DFT-r2SCAN run on monoclinic Pb2CoWO6 (space group #12), substitutional Cr on the Co site (Cr_Co), 1 in 4 (remark: not the ground state) finished: lattice parameter a = 9.769 Å, unit-cell parameter b = 5.591 Å, lattice constant c = 5.634 Å, average of the 6 shortest interatomic distances from the doping site = 2.010 Å, atomic volume change ΔΩ/Ω0 = -0.699 %
DFT-HSE06 run on (101) tetragonal SrNi4In2 surface (space group #140), 5.5 Å film finished: calculated Eg = 0.0 eV
mBEEF run on orthorhombic Cd3HgTe4 (space group #38), substitutional As on the Te site (As_Te) (next to 4 Cd), 1 in 16 (remark: doubtful: it includes the strain energy of another functional's geometry) finished: substitutional energy = 1.5 eV
SOGGA run on M-type GdTaO4 (space group #15) finished: max. atomic spin moment ms = 6.787 Bohr magnetons
r2SCAN+D4 run on Mg4LaZn (space group Pmma), neutral Mg-on-Zn antisite, 24-atom cell finished: density of states within about 0.4 eV of the Fermi energy = 0.515 states/eV per atom
PET-OMAD-S (machine-learned potential) run on tetragonal Ca2Au4AgGa3 (space group #115), neutral interstitial Ga (Ga_i), 30-atom cell, from the pure elements finished: defect formation energy = 0.7 eV
r2SCAN+D4 run on monoclinic Tl3Ga3Se4Te2 (space group #8) (remark: doubtful: the gap is so narrow that the bands may be crossed or inverted) finished: calculated Eg = 0.0 eV
r2SCAN+rVV10 run on tetragonal FePt4 (space group #87) finished: density of states within about 0.4 eV of the Fermi energy = 0.952 states/eV per atom, DOS spin polarization near EF = -28.40 %, max. atomic spin moment ms = 3.455 Bohr magnetons
DFT (LDA) run on (100) orthorhombic Cd2Zn3S2Se3 surface (space group #44), 6.0 Å film finished: ionization potential (IP) = 5.7 eV
BEEF-vdW run on trigonal MnCo2As2 (space group #164) finished: net magnetic moment μ = 0.7 μB/atom
HSEsol run on orthorhombic SnSeTe (space group #62) finished: density of states within about 0.4 eV of the Fermi energy = 0.179 states/eV per atom
optB86b-vdW run on LiNbO3-type ZnTiO3 (space group R3c), Ir substituting for Zn, 1 in 8 (remark: doubtful: the moment doesn't fit the electron count, so bands are partly filled on this k-mesh) finished: net μ_spin per cell = 0.574 Bohr magnetons, max. atomic spin moment ms = 0.080 Bohr magnetons
SCAN+rVV10 run on trigonal Ga2B4As3Sb3 (space group #156), neutral vacant Sb site (Va_Sb) (site 3 of 3), 36-atom cell (remark: doubtful) finished: net μ_spin per cell = 0.062 Bohr magnetons, max. atomic spin moment ms = 0.029 Bohr magnetons
DFT-r2SCAN run on rhombohedral Cr2TiHf2N5 (space group #166), neutral vacant Ti site (Va_Ti), 40-atom cell (remark: doubtful) finished: net μ_spin per cell = 21.32 Bohr magnetons
PBEsol+DMFT run on CoPS (space group Pmn21) finished: maximum long-time d-shell magnetic moment in the paramagnetic phase = 0.042 Bohr magnetons, max. instantaneous d moment = 1.306 Bohr magnetons
SCAN+rVV10 run on tetragonal HfGeO4 (space group #88) finished: calculated largest gap near EF = 4.858 eV, calculated HOMO-LUMO gap = 4.858 eV
DFT (LDA) run on tetragonal V2Al3 (space group #83), substitutional Cd on the Al site (Cd_Al) (next to 6 Al and 6 V), 1 in 18 (remark: doubtful: it includes the strain energy of another functional's geometry) finished: substitutional energy = 0.9 eV
DFT-r2SCAN run on orthorhombic La2Pt3SnSi4 (space group #21), substitutional Pb on the Si site (Pb_Si) (site 2 of 3), 1 in 12 finished: substitutional energy = 2.0 eV
TM run on rhombohedral ScZn3GaO6 (space group #160), neutral Ga on the Zn site (Ga_Zn) (site 3 of 3), 33-atom cell finished: calculated largest gap near EF = 1.395 eV, calculated HOMO-LUMO gap = 0.000 eV
GFN1-xTB (tight binding) run on orthorhombic W2MoReS8 (space group #44) (remark: doubtful: it relaxed to a cell whose proportions differ from the given one's by over 8%) finished: density of states within about 0.4 eV of the Fermi energy = 0.230 states/eV per atom
vdW-DF-cx run on L12 VIr3, substitutional Pd on the Ir site (Pd_Ir), 1 in 24 finished: density of states within about 0.4 eV of the Fermi energy = 0.673 states/eV per atom
DFT-HSE06 run on trigonal ZrTi2N3 (space group #164), substitutional O on the N site (O_N) (site 4 of 4), 1 in 24 finished: substitutional energy = -1.5 eV
MS2 run on (10-10) trigonal Rb2NaRhCl6 surface (space group #164), 12.0 Å film (remark: doubtful: it includes the strain energy of another functional's geometry) finished: surface energy = 0.1 J m⁻²
DFT-HSE06 run on tetragonal Mg2WPd9 (space group #123) finished: calculated Eg = 0.0 eV
DFT-r2SCAN run on Rb2VCl4Br2 (space group I4/mmm), (101) surface, 11.5 Å film finished: max. atomic spin moment ms = 1.005 Bohr magnetons
DFT (LDA) run on ScAgAs2, film with its surfaces parallel to the (101) planes, about 11 Å thick (on the ordered crystal's own axes), with Cd for the outermost Ag (remark: doubtful) finished: density of states within about 0.2 eV of the Fermi energy = 0.308 states/eV per atom
mTASK run on WO3 (space group P4/nmm), Hf substituting for W, 25% Hf finished: calculated largest gap near EF = 2.140 eV, calculated HOMO-LUMO gap = 0.000 eV; vs expt.: undoped WO3 (phase not stated): band gap 2.7 eV (indirect, approximate)
vdW-DF2 run on (100) tetragonal ZnTe surface (space group #136), 14.8 Å film finished: calculated Eg = 1.3 eV; vs expt.: bulk ZnTe (F-43m): band gap 2.39 eV (2 K)
DFT-r2SCAN run on orthorhombic Sn2STe (space group #26), substitutional Se on the Te site (Se_Te), 1 in 8 finished: lattice parameter a = 4.156 Å, unit-cell parameter b = 4.851 Å, lattice constant c = 11.77 Å, average of the 6 shortest interatomic distances from the doping site = 3.130 Å, atomic volume change ΔΩ/Ω0 = -1.141 %
DFT-HSE06 run on (100) monoclinic InGa3Al2N6 surface (space group #5), 9.6 Å film finished: calculated minimum direct band gap = 2.869 eV
PBEsol+D3(BJ) run on cubic Ba4Sr4Si3Ge (space group #215) (remark: doubtful: it includes the strain energy of another functional's geometry) finished: ΔE_mix vs. F-43m BaSrSi and F-43m BaSrGe = -0.279 meV per atom
rMS-RPBEl run on Ta4W, film with its surfaces parallel to the (100) planes, about 7 Å thick ({210} on the underlying cubic axes), with V for the outermost Ta finished: density of states within about 0.2 eV of the Fermi energy = 1.110 states/eV per atom